Simulation summary

compound & symmetry & system & expt. & theory & remark & result \\
\hline
(0 0 1) beta-TaNO surface & - & 7.7 Å thick layer & bulk TaNO (P21/c): smallest direct gap = 2.67 eV (powder, optical) & HSE06@PBE & - & calculated lowest direct bandgap 3.309 eV \\
(0 0 1) rock-salt AgCl surface & Fm-3m & 8.4 Å thick layer & - & r2SCAN & doubtful: it includes the strain energy of another functional's geometry & surface energy 0.25 J m-2 \\